Calculated properties

| Crystal | Symmetry | System | Functional | Remark | Computed smallest direct gap [eV] | expt. |
|---|---|---|---|---|---|---|
| cubic Ag2SiF6 | Fm-3m, cubic | - | HSE06@PBE | - | 4.794 | - |
| MgSn7O8 | I4mm | +3.6% shear strain between [100] and [001] | LDA | doubtful: the gap is so narrow that the bands may be crossed or inverted | 1.091 | - |
| Cd2SSe | P-4m2 | +3% biaxial strain in the (110) plane, other dimensions held | HSE06@PBE | - | 1.304 | - |
| Ag3Cu5O4 | C2 | - | PBEsol+D3(BJ) | - | 0.299 | - |
| α-GeSe | Pnma | - | HSE06 | - | 1.430 | smallest direct gap = 1.15 eV (single crystal, room-temperature absorption) |
| Sn4S7Se | R3m | - | PBE0@PBE | - | 2.429 | - |
| trigonal GeSi2 | P3m1, trigonal | - | PBEsol | - | 1.035 | - |
| alpha-quartz-type CO2 | - | - | HSE06@PBE | - | 8.774 | - |
| CdBr2 | - | sheet | PBE+SOC | - | 3.074 | - |
| cubic Mg2Si | - | - | r²SCAN | - | 2.493 | smallest direct gap = 2.1 eV (fluorite, Γ15 to Γ1 transition, from optical spectra) |
| Ruddlesden-Popper Sr2ZrO4 | - | -1.5% biaxial strain in the (001) plane | HSE06@PBE | - | 5.450 | - |
| orthorhombic AuInF4 | Cmmm, orthorhombic | - | r²SCAN+D3(BJ)-ATM | - | 0.308 | - |
| monoclinic SnSiO4 | P2, monoclinic | +2% biaxial strain in the (001) plane | HSE03 | - | 4.292 | - |
| monoclinic SnSi5C6 | C2, monoclinic | +2.4% biaxial strain in the (100) plane, other dimensions held | GLLB-SC | - | 2.621 | - |
| hexagonal MgZn2Te3 | P6_3mc, hexagonal | on the lattice of CdZn2Te3 | PBEsol | - | 1.296 | - |
| α-GeS | Pnma | at 2 GPa | HSE06 | - | 1.643 | GeS (Pnma) at ambient pressure: smallest direct gap = 1.7 eV (single crystal, 20 K, photoreflectance) |